| Formula | Space group | Case | observed | Functional | Remark | Result |
|---|---|---|---|---|---|---|
| BiSbI$_6$ | - | freestanding sheet, -1% uniaxial strain along the shortest lattice vector | - | hybrid DFT (HSE06) | - | ionization energy 6.84 eV |
| orthorhombic Al$_3$As$_2$Sb | Imm2 | - | - | DFT (PBEsol) | - | transverse speed of sound in a polycrystal 3.000 km/s; elastic Debye temperature 340.3 K |
| SnO2 | P6222 | - | SnO2 (rutile, P42/mnm): band gap = 3.8 eV (powder, UV-vis-NIR diffuse reflectance) | HSE06@PBE | - | computed band gap 3.67 eV |
| orthorhombic Mn$_2$Nb$_2$TaSc | Imm2 | pressure: 5 GPa | - | DFT (PBEsol) | - | volume 15.5 Å³ per atom |
| tetragonal ReWO$_6$ | P4/mmm | - | - | DFT (PBEsol) | doubtful: it includes the strain energy of another functional's geometry | formation energy -1.95 eV per atom |
| rhombohedral ZnPbTe$_2$ | R-3m | - | - | DFT (PBE) | - | formation energy -0.26 eV per atom |
| VCoSi | F-43m | - | - | DFT (PBE) | - | elastic constant C44 112.9 GPa; Poisson's ratio (Hill average) 0.268; longitudinal speed of sound in a polycrystal 7.619 km/s; transverse speed of sound in a polycrystal 4.290 km/s; elastic Debye temperature 600.4 K |
| gamma-Nb4N3 | I4/mmm | +3% biaxial strain in the (001) plane | - | DFT (PBEsol) | - | strain normal to the (001) plane -1.293 % |